Simulation summary

α-quartz germanium oxide, external pressure of 5 GPa by PET-OMat-S (machine-learned potential) → atomic volume 12.8 Å^3/atom [experiment: GeO2 (P3121) at ambient pressure: volume = 13.54 Å³/atom (298 K, diffraction)]
Pb3Zn3S5Se (space group P3m1) by GGA-PBEsol → formation energy -0.50 eV atom⁻¹
MgZrAgTl (space group F-43m, #216) by GGA-PBE → atomic volume 21.2 Å^3/atom
InGa4P2Sb3 (space group R3m) by GGA-PBE (remark: doubtful: it includes the strain energy of another functional's geometry) → formation energy -0.18 eV atom⁻¹
LuYZrTa (space group Pmm2, #25) by r²SCAN → formation energy 0.24 eV atom⁻¹
VFe2Hf (space group Fm-3m, #225) by TPSS → formation energy -0.15 eV atom⁻¹
LiCuIn2Se4 (space group I-4, #82), biaxial ε_∥ = -1%, (001) plane by GGA-PBEsol → relative change in the (001) interplanar spacing 1.254 %
YScGaN3 (space group P3m1, #156), fixed YScInN3 cell by r²SCAN → lowest Γ-point phonon frequency excluding acoustic modes (imaginary reported as negative) -43.98 1/cm